Simulation summary

DFT (PBE) predicts that Te_{Se} (next to 4 Zn) in CdZn2Se3 (space group P3m1) (1-in-12 replacement) has a cell length a of 4.179 Å, a c lattice constant of 10.29 Å, a doped-site bond distance d_avg, averaged over the 4 nearest neighbours of 2.637 Å and a ΔV/V (per-atom volumes) of 1.900 %.
PBE+D3(BJ) predicts that Hf3TiS8 (space group P-3m1) has a cell length a of 7.092 Å, a c lattice constant of 5.695 Å, a density of 5.623 g/cm3, a mean nearest-neighbor separation of 2.480 Å and a mean interlayer d-spacing of 5.695 Å.
DFT (PBE) predicts that rock-salt LiH has a cell length a of 3.998 Å, a density of 0.826 g/cm3, a mean nearest-neighbor separation of 1.999 Å and a shortest interatomic distance of 1.999 Å. As measured, it has a = 4.08 Å (NaCl type, 298 K) and a density of 0.78 g/cm³ (cubic, 298 K).
DFT (PBEsol) gives AlN (space group Fm-3m) a cell length a of 4.055 Å, a density of 4.084 g/cm3, a mean nearest-neighbor separation of 2.027 Å and a shortest interatomic distance of 2.027 Å. As measured, it has a = 4.04 Å (rocksalt). As measured, AlN (wurtzite, P63mc) has a density of 3.2 g/cm³ (technical-grade ceramic, approximate guide value).
PBE+D3(BJ) gives Br_{S} (site 1 of 2) in Ga2SeS (space group P3m1) (1-in-8 replacement) a cell length a of 3.720 Å, a c lattice constant of 15.63 Å, a doped-site bond distance d_avg, averaged over the 3 nearest neighbours of 2.720 Å and a ΔV/V (per-atom volumes) of 1.330 %.
PBE+D3(BJ) predicts that Br_{Se} (site 1 of 4) in In3GaSe4 (space group P3m1) (1-in-16 replacement) has a cell length a of 3.976 Å, a c lattice constant of 16.63 Å, a doped-site bond distance d_avg, averaged over the 3 nearest neighbours of 2.821 Å and a ΔV/V (per-atom volumes) of 0.288 %.
DFT (PBE) gives Nb_{Ti} in TiHfCN (space group P4/mmm) (1-in-8 replacement) a cell length a of 3.140 Å, a c lattice constant of 4.510 Å, a doped-site bond distance d_avg, averaged over the 6 nearest neighbours of 2.257 Å and a ΔV/V (per-atom volumes) of 0.506 %.
r2SCAN meta-GGA predicts that Ge substituting for Si in YIr2Si2 (space group I4/mmm) (1 in 10) has a cell length a of 4.071 Å, a c lattice constant of 9.959 Å, a doped-site bond distance d_avg, averaged over the 5 nearest neighbours of 2.467 Å and a ΔV/V (per-atom volumes) of 0.680 %.
r2SCAN meta-GGA predicts that Ga_{Si} in low quartz (SiO2) (1-in-9 replacement) has a cell length a of 5.025 Å, a c lattice constant of 5.452 Å, a doped-site bond distance d_avg, averaged over the 4 nearest neighbours of 1.814 Å and a ΔV/V (per-atom volumes) of 3.373 %.
DFT (PBE) predicts that GaF3 (space group R-3c) has a cell length a of 5.097 Å and a c lattice constant of 13.38 Å. Experimentally, it has a = 5.012, c = 12.99 Å (293 K, diffraction).
r²SCAN+D3(BJ) gives HfZrSn2S8 (space group Pm) a cell length a of 8.642 Å, a lattice constant b of 3.647 Å, a c lattice constant of 8.721 Å, a density of 4.625 g/cm3, a mean nearest-neighbor separation of 2.539 Å and a lattice angle β of the conventional cell of 94.06 °.
DFT (PBEsol) predicts that Mg3ZnO4 (space group R-3m) has a cell length a of 2.993 Å, a c lattice constant of 29.24 Å, a density of 4.442 g/cm3, a mean nearest-neighbor separation of 2.107 Å and a shortest interatomic distance of 2.097 Å.